Calculated properties

When Ba3Fe3TaSi2O14 (P321) is calculated with r2SCAN+U, the magnetisation is 0.17 T.

We ran DFT-r2SCAN on Mg2FeCo3 (R-3m) and found that its magnetisation is 1.05 T and its spin polarisation at Fermi level is -48 %.

We ran r2SCAN+rVV10 on RbGdCuTe3 (Cmcm) and found that its magnetisation is 0.40 T and its spin polarisation at Fermi level is 20 %.

When Tl3Bi2MnTe6 (C2/m) is calculated with r2SCAN+rVV10, the magnetisation is 0.13 T and the spin polarisation at Fermi level is 73 %.

When GaPu3S6 (Cmc21) is calculated with DFT-r2SCAN, the magnetisation is 0.72 T.

When LaMg2CrN4 (Pmn2_1) is calculated with DFT-r2SCAN, the magnetisation is 0.11 T.

We ran DFT-r2SCAN on TiV5Mn6 (Cmmm) and found that its magnetisation is 0.15 T and its spin polarisation at Fermi level is -2 %.

We ran r2SCAN+rVV10 on Ba2CuAl (R3m) and found that its magnetisation is 0.043 T and its spin polarisation at Fermi level is 25 %.

We ran DFT-r2SCAN on Ti3CoTe (P2_1/m) and found that its magnetisation is 0.073 T and its spin polarisation at Fermi level is -15 %.

We ran DFT-r2SCAN on Ti3VIn2 (P-3m1) and found that its magnetisation is 0.087 T and its spin polarisation at Fermi level is -45 %.

We ran r2SCAN+U on CeClF2 (Cmcm) and found that its magnetisation is 0.16 T.

When BaPu2Se4 (Cmcm) is calculated with r2SCAN+rVV10, the magnetisation is 0.27 T.

When Mn3Pd12Al (P4/mmm) is calculated with DFT-r2SCAN, the magnetisation is 0.73 T and the spin polarisation at Fermi level is -26 %.

When Li2FeCrO4 (P-1) is calculated with r2SCAN+U, the magnetisation is 0.33 T.

When C10H8Cl2CuN2 (C2/c) is calculated with r2SCAN+rVV10, the magnetisation is 0.047 T.

When BaLa2Ag (P4mm) is calculated with DFT-r2SCAN, the magnetisation is 0.099 T and the spin polarisation at Fermi level is 7 %.

We ran DFT-r2SCAN on MnNiRuSn (F-43m) and found that its magnetisation is 1.01 T and its spin polarisation at Fermi level is 89 %. In the lab, MnNiRuSn (alloy, L2_1-type with Ni/Ru disorder on 4c/4d, Fm-3m) shows a saturation moment per atom of 0.4425 μB (3 K, SQUID magnetisation).

We ran r2SCAN+U on Li2PbUBr8 (P-1) and found that its magnetisation is 0.058 T.

When Sc3MgO (Cm) is calculated with DFT-r2SCAN, the magnetisation is 0.024 T and the spin polarisation at Fermi level is 15 %.

We ran DFT-r2SCAN on La4Au3Zn (Pmm2) and found that its magnetisation is 0.016 T and its spin polarisation at Fermi level is 14 %.

We ran DFT-r2SCAN on CrNi2 (C2/m) and found that its magnetisation is 0.13 T and its spin polarisation at Fermi level is -24 %.

When Cs2TlNpBr6 (Pmmn) is calculated with r2SCAN+U, the magnetisation is 0.10 T.

When NaMn2Cr3S8 (R3m) is calculated with DFT-r2SCAN, the magnetisation is 0.31 T.

When Mn3Fe2RhAs3 (Amm2) is calculated with DFT-r2SCAN, the magnetisation is 1.35 T and the spin polarisation at Fermi level is 11 %.